Simulation summary

Formula & Symmetry & Case & measured & Functional & Remark & Result \\
\hline
AgAuNi6Zn4 & I4/mmm & - & - & HSE06 hybrid DFT & - & D(E) averaged from about 0.4 eV below to about 0.4 eV above EF 0.269 states/eV per atom \\
IrTa4 & I4/m & - & - & DFT (PBEsol) & - & D(E) averaged from about 0.2 eV below to about 0.2 eV above EF 0.572 states/eV per atom; VRH shear modulus G 89.36 GPa; VRH Young's modulus 238.9 GPa; stiffness matrix element C11 361.1 GPa; stiffness matrix element C12 181.7 GPa; stiffness matrix element C13 191.4 GPa \\
Al2BaIn2O7 & P63/m & pressure: 4.5 GPa & - & r2SCAN meta-GGA & doubtful & reciprocal of the direction-averaged inverse hole effective mass 1.933 mₑ \\
Mo2Te8TiW & Imm2 & - & - & rev-vdW-DF2 & - & volume 25.6 Å^3/atom \\
O8Pb2Ti3 & C2/m & - & - & mBJ & - & reciprocal of the direction-averaged inverse hole effective mass 0.720 mₑ \\
Cd4PbSe2Te3 & I-4m2 & - & - & MS0 & - & heat of formation -0.43 eV/atom \\
vanadium arsenide (VAs) & I41md & - & - & rev-vdW-DF2 & - & heat of formation -0.48 eV/atom \\
CoPtSn8 & C222 & - & - & PET-OMat-S (machine-learned potential) & - & heat of formation -0.17 eV/atom \\
ordered Sn0.375Ge0.625S & Cm & ordering with Cm symmetry, 38% of pairs unlike & - & SOGGA & doubtful: it includes the strain energy of another functional's geometry & energy relative to the Cm ordering with 25% unlike pairs 0.011 meV per atom \\
Sr3WSe6 & C2/m & - & - & r2SCAN meta-GGA & - & E_onset (α = 10 μm⁻¹) 0.641 eV; reflectivity at 589 nm 22.26 %; optical constant n at 589 nm 1.687; extinction coefficient at 589 nm 1.208; optical constant n at 193 nm 1.693; extinction coefficient at 193 nm 1.877 \\
Cd2SeTe3Zn2 & Amm2 & - & - & MACE-MPA-0 (machine-learned potential) & without LO-TO splitting & highest phonon wavenumber at q = 0 (without LO–TO splitting) 169 1/cm \\
cubic diamond (carbon) & - & - & volume 5.67 Å³/atom (323 K, diffraction) & DFT (PBEsol) & - & volume 5.6 Å^3/atom \\
CuRbSe & P63/mmc & - & - & DFT (PBEsol) & - & calculated minimum direct band gap 0.157 eV \\
Co2FePt & P4/mmm & - & - & WC & doubtful: it includes the strain energy of another functional's geometry & heat of formation -0.08 eV/atom \\
neptunium monoselenide (NpSe) & Pm-3m & - & - & DFT (PBEsol) & - & D(E) averaged from about 0.2 eV below to about 0.2 eV above EF 2.715 states/eV per atom; mean magnitude of the group velocity on the Fermi surface 1.317 10⁵ m/s; near-EF spin polarization 86.88 %; VRH shear modulus G 50.06 GPa; VRH Young's modulus 127.7 GPa; stiffness matrix element C11 155.6 GPa \\
Fe3Ge2 & R-3m & spins 120° order & - & HSE06 hybrid DFT & doubtful & ΔE vs. the FM-start solution 436.0 meV per Fe atom \\
ordered Mg0.25Hg0.75S & P-43m & - & - & rSCAN & doubtful: it includes the strain energy of another functional's geometry & heat of formation -0.61 eV/atom \\
RuAl2 & Pnma & - & - & PET-OMat-S (machine-learned potential) & - & VRH shear modulus G 81.71 GPa; VRH Young's modulus 209.2 GPa; energy difference ΔE with respect to the Fddd phase 48.47 meV per atom; VRH Poisson's ratio 0.280; longitudinal acoustic velocity (polycrystalline average) 6.634 km s⁻¹; transverse elastic wave velocity in the polycrystal 3.667 km s⁻¹ \\
C2H4N2O2 & P21/c & - & - & HLE17 & - & reciprocal of the direction-averaged inverse hole effective mass 3.352 mₑ \\
Fe4GaPt4 & I4/mmm & - & - & HSE06 hybrid DFT & - & calculated bandgap energy 0.00 eV \\
InMg5Pd & P4/mmm & - & - & MACE-MPA-0 (machine-learned potential) & - & stiffness matrix element C44 29.88 GPa; VRH Poisson's ratio 0.279; longitudinal acoustic velocity (polycrystalline average) 4.407 km s⁻¹; transverse elastic wave velocity in the polycrystal 2.441 km s⁻¹; Debye temperature ΘD from the average sound velocity 290.1 K \\
Lu6O12Te & R-3 & - & - & SOGGA11-X & - & calculated minimum direct band gap 6.961 eV \\
double perovskite Cl6Cs2NaYb & - & -2.4% biaxial strain parallel to (001) & - & HSE06 hybrid DFT & - & density 3.737 g/cm³; mean nearest-neighbour (NN) spacing 2.807 angstrom; shortest Cl nearest-neighbour distance 2.557 angstrom; maximum distance from Cl to its first-shell neighbors 2.863 angstrom; lattice strain perpendicular to the (001) planes 1.513 % \\
MnNiSSe & Pmm2 & uniaxial strain ∥ [010]: +1% & - & rev-vdW-DF2 & - & volume 17.2 Å^3/atom \\
Mn4GaSn3 & R3 & - & - & PBEsol+DMFT & - & long-time d-shell moment in the paramagnet (maximum over sites) 3.265 μ_B; maximum instantaneous local moment of a d shell 3.467 μ_B \\
Pt14TiV & Imm2 & - & - & SevenNet-0 (machine-learned potential) & - & volume 15.5 Å^3/atom \\
InTi3 & I4/mmm & - & - & DFT (PBEsol) & - & heat of formation -0.17 eV/atom \\
ordered Sn0.5Ge2.5Pb & Pmm2 & - & - & DFT (PBEsol) & - & D(E) averaged from about 0.2 eV below to about 0.2 eV above EF 0.136 states/eV per atom \\
CCo2RhZn & P4/mmm & - & - & DFT-LDA & doubtful: it includes the strain energy of another functional's geometry & heat of formation -0.06 eV/atom \\
CoGeV & Pnma & -1.6% biaxial strain parallel to (001) & - & r2SCAN meta-GGA & - & cell parameter a 5.927 angstrom; unit-cell parameter b 3.573 angstrom; c 6.999 angstrom; density 8.177 g/cm³; mean nearest-neighbour (NN) spacing 2.359 angstrom; shortest Co nearest-neighbour distance 2.284 angstrom \\
indium(I) selenide (In2Se) & Pnnm & pressure: 8 GPa & - & revTPSS & - & D(E) averaged from about 0.4 eV below to about 0.4 eV above EF 0.286 states/eV per atom \\
ordered Mg0.5Hg0.5S & P3m1 & - & - & PET-MAD-S 1.6 (machine-learned potential) & - & heat of formation -0.94 eV/atom \\